Calculated properties

DFT-LDA predicts that TaTi$_2$CN$_2$ (No. 8) has a magnetization M of 0.00 μB per atom.

HSE gives ScTiIrGa (No. 99) a V/N of 16.5 A^3/atom.

r²SCAN+SOC gives Pt$_2$B (No. 194) a V/N of 12.7 A^3/atom.

vdW-DF3-opt2 gives HfSn2S6 (R-3) a formation energy per atom of -0.86 eV/atom.

HSE gives ZnHfO$_3$ (No. 161) a formation energy per atom of -2.73 eV/atom.

r²SCAN predicts that Cs$_3$Ag$_2$I (No. 123) (remark: doubtful) has a static dielectric constant of 8.9.

GFN1-xTB (tight binding) predicts that Si$_3$C (No. 156) (at 5 GPa) has an average DOS within approximately ±0.2 eV of the Fermi level of 0.080 states/eV per atom.

PET-OMAD-S (machine-learned potential) gives SrHg (No. 221) a V/N of 30.0 A^3/atom. Measurements on SrHg (Pm-3m) find a volume of 30.93 Å³/atom (diffraction).

r²SCAN predicts that CdO (No. 160) (+2% uniaxial strain along [0001]) has a V/N of 16.4 A^3/atom. Experiment gives unstrained CdO (Fm-3m) a volume of 12.94 Å³/atom (diffraction).

vdW-DF2 gives TiSi$_2$O$_6$ (No. 162) a V/N of 9.3 A^3/atom.

HSE12s predicts that VNi (No. 11) (+0.8% uniaxial strain along [010]) has a calculated band-gap energy of 0.00 eV.

HSE gives ScAsSe$_3$ (No. 11) a calculated minimum direct band gap of 1.320 eV.